First-principles data

When TaRhAl₂ (space group P4/mmm, No. 123) is calculated with GGA-PBE, the DOS near E_F (about ±0.2 eV) is 0.518 states/eV per atom and the Fermi-surface average of v_F is 4.995 10⁵ m/s. When LiI (space group Fm-3m) (+1.5% biaxial strain in the (001) plane) is calculated with LDA, the volume is 25.2 A^3/atom. In experiments on unstrained LiI (Fm-3m), the volume is 27.00 Å³/atom (diffraction). We ran GGA-PBEsol on cubic diamond (C) (uniaxial ε_[001] = +1.6%, ε_⊥ = 0) and found that its average nearest-neighbor distance ⟨d_NN⟩ is 1.546 angstrom, its shortest bond length from C to its first coordination sphere is 1.546 angstrom and its d_max from C to its first coordination shell is 1.546 angstrom. When ScInAl₂N₄ (space group R3m, No. 160) is calculated with GGA-PBEsol, the C13 is 94.82 GPa, the C33 is 487.6 GPa, the C44 is 125.1 GPa, the Poisson's ratio ν_H in the Hill approximation is 0.241, the polycrystalline longitudinal elastic wave velocity v_l is 8.589 km/s and the isotropic aggregate V_S is 5.016 km/s. When B2 LuAg is calculated with PET-MAD-S 1.6 (machine-learned potential), the compression modulus is 76 GPa. When rock-salt BaSe (space group Fm3̄m, No. 225) (under uniaxial strain of -1.5% in the [110] direction) is calculated with PBEsol+SOC (remark: doubtful), the electron band mass is 0.38 m_e. When SrSi₂ (space group R3̄m, No. 166) is calculated with PET-OMAD-S (machine-learned potential), the formation energy per atom is -0.37 eV atom⁻¹. Experimentally, SrSi2 (I41/amd) has a formation enthalpy of -120.9 kJ/mol (298 K, Knudsen effusion mass spectrometry and weight loss). When CoMoSi₄ (space group P4/mmm, No. 123) is calculated with MACE-MPA-0 (machine-learned potential), the formation energy per atom is -0.27 eV atom⁻¹.